Crystal  Symmetry  Functional  Atomic volume [Å^3/atom]  expt.
ZnPt9Mg2  P4/mmm  r2SCAN  15.0  -
ZrBe5  P6/mmm  r2SCAN  10.4  -
Sn2LaSr  Pmc21  r2SCAN  33.2  -
Na2MnNpS4  P2/m  r2SCAN  21.4  -
PdMnTe4  P2/m  r²SCAN+rVV10  25.5  -
SnCaNa2As2  Pmc21  r²SCAN+rVV10  25.1  -
TcNa2F7  C2/c  r2SCAN  12.9  -
AgAuBr4  C2/c  r²SCAN+rVV10  27.7  -
Cu2RhZr  I4/mmm  r2SCAN  14.4  -
PrZnSn  P63/mmc  r2SCAN  25.3  -
V3Mn2Ru  P4/mmm  r2SCAN  13.4  -
Mg2V3O8  C2/m  r²SCAN+U  10.6  -
Bi3Zr5N  P63/mcm  r2SCAN  20.9  -
OsTl3Cs2O6  C2/m  r2SCAN  20.5  -
ScNbH4  P4/mmm  r2SCAN  8.3  -
Ga2Ni3Y  P-62m  r2SCAN  14.8  Ga2Ni3Y (P6/mmm): volume = 14.99 Å³/atom (diffraction)
Ru2Mn2Cu3CaO12  C2/m  r²SCAN+U  10.1  -
Ca3C3I2  Cmcm  r2SCAN  22.4  -
AuCuRb2H6  I4/mmm  r2SCAN  15.1  -
In8Sr  I4/mmm  r2SCAN  27.4  -
AuAgPt  C2/m  r2SCAN  16.6  -
YScCoRu  F-43m  r2SCAN  17.9  -
WNi9Ga2  P4/mmm  r2SCAN  11.2  -
C15H9NO4  P-1  r²SCAN+rVV10  9.6  -
RbHgF2  Pm  r2SCAN  23.1  -
IrNi4Co4  I4/mmm  r2SCAN  11.1  -
InAu6Ag5  Immm  r2SCAN  17.7  -
Ce5AsS4  I4/mmm  r2SCAN  25.3  -
AlSc5  Cmmm  r2SCAN  23.0  -
Rb2Pa2PuSe6  C2/m  r²SCAN+rVV10  34.2  -
Ba6BiAs2Br3  C2/m  r²SCAN+rVV10  39.6  -
LaYSc6  P-6m2  r2SCAN  27.5  -